Compound & Symmetry & System & Functional & Remark & Result & measured \\
\hline
Co3RhIr2 & P3m1 & (11-20) face, 7.9 Å slab & HSE06 hybrid DFT & doubtful & work function 4.4 eV & - \\
Ga4NPAs2 & I-42m & (100) surface, 5.3 Å film & HISS & - & computed bandgap 1.1 eV & - \\
α-cristobalite GeO2 & P41212 & - & HSE06 hybrid DFT & - & cell volume per atom 16 Å^3/atom & GeO2 (P42/mnm): volume 9.23 Å³/atom (diffraction) \\
SnNiSc & Pnma & (100) face, 13.2 Å slab & r2SCAN meta-GGA & - & density of electronic states g(E) within roughly 0.2 eV on either side of the Fermi level 0.497 states/eV per atom & - \\